CsK2TlNbO3F3 (I4mm) by r2SCAN+rVV10 -> volume 18.4 Å³/atom
BaY4Ga5 (Cmcm) by r2SCAN+rVV10 -> density 5.39 g cm⁻³, E_compound − E_competing phases 32 meV atom⁻¹, atomization energy per atom 4.16 eV per atom, density of states at the Fermi energy 0.52 per eV per atom
Hf8O13Se3 (P1) by r2SCAN -> density 9.78 g cm⁻³, E_compound − E_competing phases 129 meV atom⁻¹, atomization energy per atom 7.23 eV per atom
CoPt4 (I4/mmm) by PBEsol -> Wulff-shape surface energy Σγ_hkl A_hkl/ΣA_hkl 2.01 J m⁻², equilibrium crystal shape (ECS) flatness 1.06, elongation of the equilibrium crystal shape 1, sphericity of the Wulff shape 0.92, formation energy E_f of 5 nm NPs 0.184 eV per atom
CaLaGe3 (Fddd), (021) surface by r2SCAN (remark: perhaps lowered by a distortion) -> surface energy per unit area 0.70 J m⁻²
BiSiAsO5 (Cc) by r2SCAN -> theoretical band gap Eg 3.37 eV
CaY8PtTe8 (R-3), (2-1-16) surface by RPBE -> H adsorption energy (RPBE) -0.55 eV
Ca4SnS5 (C2/m), (001) surface by r2SCAN -> surface energy per unit area 0.38 J m⁻²
MgGaP12ON21 (P21/m) by r2SCAN -> ε∞ (r2SCAN) 4.36
Ni2Pd4Cu3In3 (P-1) by r2SCAN -> E_form -0.28 eV per atom
Pb16PtZr16O47 (P1), (101) surface by r2SCAN (remark: perhaps lowered by a distortion) -> surface energy per unit area 0.83 J m⁻²
CoTe3 (Pnnm), (010) surface, slab: large by r2SCAN -> r2SCAN-calculated adsorption energy E_ads for COOH -0.12 eV, r2SCAN-calculated adsorption energy E_ads for HCOO -0.28 eV, COOH adsorption energy minus HCOO adsorption energy with the r2SCAN meta-GGA functional 0.16 eV
Cs3Li2MgPSeS (P4/nmm) by HSE06 -> theoretical minimum direct energy gap 2.14 eV, bandgap calculated with spin–orbit coupling (SOC) 2.11 eV
Ga2AsTe (P-3m1) by r2SCAN+rVV10 -> volume 26.6 Å³/atom
V4Ni12Cu3Zn (P21/m) by r2SCAN -> shear elastic modulus 90 GPa, modulus of elasticity 237 GPa
ZnO (zinc oxide) (F-43m), neutral Zn vacancy (V_Zn) by r2SCAN+rVV10 -> change in total supercell magnetisation on introducing a vacancy 1.79 Bohr magnetons
Sb3AsI12Br8Cl24 (P-1) by r2SCAN+D4 -> E_form -0.47 eV per atom
La4O4TeSe (P4/mmm) by evGW0 -> theoretical band gap Eg 3.68 eV
Hg2Cd3Se3S2 (C222) by r2SCAN+rVV10 -> E_form -0.53 eV per atom
La3Ni (Pnma) by r2SCAN -> density 6.47 g cm⁻³, E_compound − E_competing phases 0 meV atom⁻¹, atomization energy per atom 4.28 eV per atom, density of states at the Fermi energy 1.08 per eV per atom
LuAsO4 (I41/amd) by HSE06 -> E_form -2.46 eV per atom
Zr3ReN6 (Cmc21), neutral N vacancy (V_N) by r2SCAN -> change in total supercell magnetisation on introducing a vacancy 0.00 Bohr magnetons
CsHf8Zn2Bi4 (P4/mmm) by r2SCAN+rVV10 -> volume 26.4 Å³/atom
Ni3AuN (Cmcm) by r2SCAN -> E_form 0.05 eV per atom
Sm3InS6 (Pnnm) by r2SCAN -> volume 22.4 Å³/atom; vs experiment: volume 21.95 Å³/atom (diffraction)
GeSi2O6 (C2) by HSE06 -> theoretical minimum direct energy gap 6.98 eV
CoBe12 (I4/mmm), (110) surface, no spin by r2SCAN -> electron work function 4.92 eV
Ba4TiBi4 (C2/c) by r2SCAN+rVV10 -> density 6.32 g cm⁻³, E_compound − E_competing phases 11 meV atom⁻¹, atomization energy per atom 3.67 eV per atom
Sr3CdSn12O16 (P3) by HSE06 -> E_form -1.53 eV per atom
ZnAl2TiN4 (Pc) by r2SCAN -> density 4.15 g cm⁻³, E_compound − E_competing phases 21 meV atom⁻¹, atomization energy per atom 5.39 eV per atom
CaUO4 (I41/amd), no spin by r2SCAN -> density 7.69 g cm⁻³, atomization energy per atom 6.54 eV per atom; vs experiment: CaUO4 (R-3m): density 7.45 g/cm³
B3AsO6 (P212121) by r2SCAN+rVV10 -> shear elastic modulus 10 GPa, modulus of elasticity 23 GPa